{"formula": "CoAl₃", "sg": "Pm-3m, No. 221", "case": "+3% uniaxial strain along [111]", "xc": "MEAM (force field)", "lowest optical phonon at the zone centre (negative if imaginary) [cm⁻¹]": 164.6}
{"formula": "VCoSi", "sg": "F-43m, No. 216", "xc": "PBE", "hole mass (harmonic mean over directions) [m_e]": 0.697, "shear modulus (Hill average) [GPa]": 106.0, "Young's modulus (Hill average) [GPa]": 268.8, "elastic constant C11 [GPa]": 321.5, "elastic constant C12 [GPa]": 128.7}
{"formula": "LiTaO₃ (lithium tantalate)", "sg": "C2/c, No. 15", "xc": "PBE0@PBE", "computed smallest direct gap [eV]": 6.861, "expt.": "LiTaO3 (R3c): smallest direct gap 4.9 eV (298 K)"}
{"formula": "RuO₄ (ruthenium(VIII) oxide)", "sg": "P-43n, No. 218", "case": "at 1 GPa", "xc": "rev-vdW-DF2", "hole mass (harmonic mean over directions) [m_e]": 3.530}
{"formula": "C40 niobium disilicide", "sg": "P6₂22, No. 180", "xc": "LDA", "density [g/cm³]": 5.803, "mean distance to the nearest neighbour [Å]": 2.562, "lattice constant a [Å]": 4.753, "lattice constant c [Å]": 6.542, "mean distance from the Nb site to its 10 nearest neighbours [Å]": 2.683, "expt.": "density 5.7 g/cm³ (hexagonal, 298 K), a = 4.797 Å (hexagonal)"}
{"formula": "VTa₂Si₆", "sg": "Fmmm, No. 69", "xc": "LAK", "volume [Å³/atom]": 14}
{"formula": "vacancy-ordered double perovskite rubidium hexachlorotitanate", "sg": "Fm-3m, No. 225", "xc": "HSEsol", "computed smallest direct gap [eV]": 3.475}
{"formula": "Ga₃B₃N₅As", "sg": "Cm, No. 8", "xc": "PBEsol", "shortest distance from N to its first shell of neighbours [Å]": 1.377, "longest distance from N to its first shell of neighbours [Å]": 1.846}
{"formula": "ordered CdSe₀.₂₅Te₀.₇₅", "sg": "Cm, No. 8", "case": "+1.2% biaxial strain in the (100) plane", "xc": "PW91", "computed smallest direct gap [eV]": 0.444}
{"formula": "Cd3Zn3S5Se", "sg": "P3m1", "case": "+2% uniaxial strain along [11-20]", "xc": "PET-OMat-S (machine-learned potential)", "volume [Å³/atom]": 24}
{"formula": "MnP-type nickel monosilicide", "sg": "Pnma, No. 62", "case": "-2% uniaxial strain along [001]", "xc": "PET-OMat-S (machine-learned potential)", "volume [Å³/atom]": 12, "expt.": "unstrained NiSi (Pnma): volume 12.15 Å³/atom (diffraction)"}
{"formula": "CsMnCl₃ (cesium manganese trichloride)", "sg": "R-3m, No. 166", "case": "-1.5% uniaxial strain along [1-100]", "xc": "PET-OMat-S (machine-learned potential)", "remark": "not the ground state", "energy relative to the unstrained cell [meV/atom]": 0.555, "uniaxial stress, positive in tension [GPa]": -0.413}
{"formula": "3C-silicon carbide", "sg": "F-43m, No. 216", "case": "+4.5% biaxial strain in the (001) plane, other dimensions held", "xc": "PBE+D3", "computed smallest direct gap [eV]": 4.404, "expt.": "unstrained SiC (cubic, F-43m): smallest direct gap 6.0 eV (300 K)"}
{"formula": "KCdBi", "sg": "P4/nmm, No. 129", "xc": "PBEsol+D3(BJ)", "formation energy [eV/atom]": -0.3}
{"formula": "ordered InGa₀.₅Al₀.₅Se₃", "sg": "R3, No. 146", "xc": "PBE+D3", "computed band gap [eV]": 0.0}
{"formula": "Ba₃ZrTi₂O₉", "sg": "P4/mmm, No. 123", "xc": "PBEsol", "remark": "doubtful", "hole mass (harmonic mean over directions) [m_e]": 1.242}